First-principles data

crystal; symmetry; system; method; remark; result; experimental value
NaHF₂ (sodium bifluoride); R3̄m; -; PBEsol; -; "shear modulus (Hill average) 10.72 GPa; Young's modulus (Hill average) 29.06 GPa; elastic constant C11 43.82 GPa; elastic constant C12 18.04 GPa; elastic constant C13 27.36 GPa"; -
Zr₂Ni; I4/mcm; at 6 GPa; PBEsol; -; change in volume -4.185 %; -
B11 ZrAg; P4/nmm; uniaxially strained by +2.4% along [110]; PET-MAD-S 1.6 (machine-learned potential); -; volume 20 Å³/atom; unstrained ZrAg (P4/nmm): volume 19.85 Å³/atom (diffraction)
InAlSb₂; P3m1; -; r2SCAN0; -; theoretical band gap 2.1 eV; -
Li₅Sn₂; R3̄m; -; PW91; -; density of states within about 0.2 eV of the Fermi level 0.183 states/eV per atom; -
LiGaGe; F4̄3m; -; LDA; -; energy of formation -0.3 eV/atom; -
TaNbC₂; P4/mmm; -; PBE; -; volume 11 Å³/atom; -
HfRuPdSi₂; I4̄m2; -; PBE; -; density of states within about 0.2 eV of the Fermi level 0.411 states/eV per atom; -
Zr2TaB6; R-3m; -; PBEsol; -; bulk modulus 273 GPa; -
InAl₂P₂As; P3m1; -; PBE; -; volume 24 Å³/atom; -
WMoN; R3m; -; LDA; -; volume 12 Å³/atom; -
SbIn; Pm3̄m; fixed RhIn cell; r2SCAN; without LO-TO splitting; top optical phonon 234 cm-1; unstrained SbIn (zincblende, F-43m): highest zone-centre phonon 179.6 cm⁻¹ (300 K, polarized micro-Raman)
rock-salt cesium fluoride; -; -3% biaxial strain in (001), no Poisson relaxation; PBEsol; -; theoretical band gap 5.4 eV; unstrained CsF (NaCl structure, Fm-3m): band gap 9.8 eV
tetragonal lithium indium oxide; -; biaxial ε_∥ = +2%, (001) plane; PBEsol; -; lowest optical phonon at the zone centre (negative if imaginary) 137.9 cm⁻¹; -
ScAl₂In; P4/mmm; -; PBEsol; -; bulk modulus 84 GPa; -
rock-salt scandium phosphide; Fm3̄m; -; PBEsol; -; volume 18 Å³/atom; volume 18.74 Å³/atom (diffraction)
AlB2-type LuB2; P6/mmm; -; PBEsol; -; energy of formation -0.8 eV/atom; -
Rb₃KI₄; Pm3̄m; -; PBEsol; -; volume 47 Å³/atom; -
TiTaNb₂; P4mm; -; r2SCAN; -; "density of states within about 0.2 eV of the Fermi level 1.542 states/eV per atom; mean Fermi velocity 3.971 10⁵ m/s; Drude plasma energy (mean over directions) 6.785 eV; Drude plasma energy (in the basal plane) 7.119 eV; Drude plasma energy (along c) 6.063 eV; resistivity times mean free path, ρλ (mean over directions) 5.103 10⁻¹⁶ Ω m²"; -
KNa2CuO2; I4mm; at 8 GPa; PBEsol; without LO-TO splitting; top optical phonon 686 cm-1; -
fluorite-type titanium hydride; -; biaxial ε_∥ = -4.5%, (001) plane; r2SCAN; -; phonon-limited resistivity at 300 K 13 μΩ cm; unstrained TiH2 (Fm-3m): resistivity 71 μΩ cm (polycrystal, 298 K, AC impedance at 10 Hz)
MgGeO2; R-3m; -; PBEsol; -; "elastic constant C33 277.3 GPa; elastic constant C44 53.90 GPa; Poisson's ratio (Hill average) 0.300; longitudinal speed of sound in a polycrystal 6.812 km/s; transverse speed of sound in a polycrystal 3.643 km/s; elastic Debye temperature 540.3 K"; -
CuNi₂Si; Fm3̄m; -; SevenNet-0 (machine-learned potential); -; lowest optical phonon at the zone centre (negative if imaginary) 157.3 cm⁻¹; -
Al₂SbP; R3̄m; -; r2SCAN; -; "resistivity from phonons at 300 K (in the basal plane) 19.40 μΩ cm; resistivity from phonons at 300 K (along c) 22.33 μΩ cm; electron-phonon coupling constant λ 0.791; electrons' mean free path at 300 K 6.994 nm"; -
body-centered cubic tungsten; -; -; PBE; -; volume 16 Å³/atom; volume 15.85 Å³/atom (298 K, diffraction)
K₂AuP; Cmcm; fixed K₂AgP cell; WC; -; theoretical smallest direct gap 0.931 eV; -
Mg₂Cd; Fm3̄m; -; PBEsol; -; energy of formation 0.0 eV/atom; -
AlB2-type titanium diboride; -; -; MS2; -; density of states within about 0.2 eV of the Fermi level 0.128 states/eV per atom; -
wurtzite BP; P63mc; +0.8% biaxial strain in the (11-20) plane; SCAN; -; mean electron mass 0.34 m_e; unstrained BP (zincblende, F-43m): electron mass 0.67 m_e (300 K)
WNb₂CN₂; P6̄m2; -; PBE; -; energy of formation -0.6 eV/atom; -
CuAu-I GaAlAs₂; -; uniaxially strained by +0.8% along [001]; PBEsol; -; "hole mass (harmonic mean over directions) 0.147 m_e; shear modulus (Hill average) 41.14 GPa; Young's modulus (Hill average) 103.2 GPa; elastic constant C11 133.7 GPa; elastic constant C12 25.69 GPa"; -
delafossite copper gallium oxide; -; -; PBEsol; doubtful; lattice thermal conductivity along the c axis at 300 K 41.44 W/(m K); -